{"compound": "orthorhombic Al2AsGaLa2", "space_group": "Imm2", "method": "PET-OMat-S (machine-learned potential)", "volume [Å³/atom]": 23.9}
{"compound": "ScVAlC", "space_group": "P-6m2", "system": "-3% uniaxial strain along [11-20]", "method": "PET-OMat-S (machine-learned potential)", "volume [Å³/atom]": 14.2}
{"compound": "tetragonal PbF4 (lead tetrafluoride)", "space_group": "I4/mmm", "system": "4 GPa", "experiment": "PbF4 (I4/mmm) at ambient pressure: volume 14.48 Å³/atom (diffraction)", "method": "vdW-DF-cx", "volume [Å³/atom]": 13.7}
{"compound": "cubic double perovskite MnO6Sr2W", "space_group": "Fm-3m", "experiment": "MnO6Sr2W (P21/c): volume 12.92 Å³/atom (diffraction)", "method": "DFT (PBEsol)", "remark": "doubtful", "volume [Å³/atom]": 12.3}
{"compound": "rhombohedral ordered Ge0.25Si0.75", "space_group": "R3m", "system": "(0001)-plane biaxial strain: -2%", "method": "DFT-LDA", "volume [Å³/atom]": 19.4}
{"compound": "hexagonal AlB7N8", "space_group": "P-6m2", "system": "3 GPa", "method": "PBE+D3", "volume [Å³/atom]": 9.3}
{"compound": "trigonal C5Pb", "space_group": "P3m1", "method": "optB88-vdW", "volume [Å³/atom]": 9.8}
{"compound": "monoclinic KNbO3 (potassium niobate)", "space_group": "C2/m", "experiment": "KNbO3 (P4mm): volume 12.98 Å³/atom (diffraction)", "method": "MACE-MPA-0 (machine-learned potential)", "volume [Å³/atom]": 16.6}
{"compound": "tetragonal MgO6Sr2Te", "space_group": "P4/mmm", "system": "2 GPa", "method": "DFT-LDA", "volume [Å³/atom]": 12.3}
{"compound": "chalcopyrite MgSiN2", "space_group": "I-42d", "system": "+3% uniaxial strain along [110]", "method": "DFT (PBE)", "volume [Å³/atom]": 11.0}
{"compound": "trigonal As2Cd2Sr", "space_group": "P-3m1", "system": "(0001)-plane biaxial strain: +2.4%", "method": "PBE+D3", "volume [Å³/atom]": 26.5}
{"compound": "rock-salt tin telluride", "experiment": "volume 31.11 Å³/atom (diffraction)", "method": "DFT (PBEsol)", "volume [Å³/atom]": 31.0}
{"compound": "4H-ZnS", "space_group": "P63mc", "system": "+0.8% biaxial strain in the (0001) plane", "experiment": "unstrained ZnS (4-layer polytype, P63mc): volume 19.81 Å³/atom (diffraction)", "method": "DFT (PBEsol)", "volume [Å³/atom]": 19.4}
{"compound": "ScInN2", "space_group": "Pmmn", "method": "PET-OMat-S (machine-learned potential)", "volume [Å³/atom]": 12.3}
{"compound": "rhombohedral ordered Cd0.5Zn0.5O", "space_group": "R3m", "method": "DFT (PBEsol)", "volume [Å³/atom]": 13.8}
{"compound": "B20 cobalt monosilicide", "method": "DFT (PBEsol)", "volume [Å³/atom]": 10.6}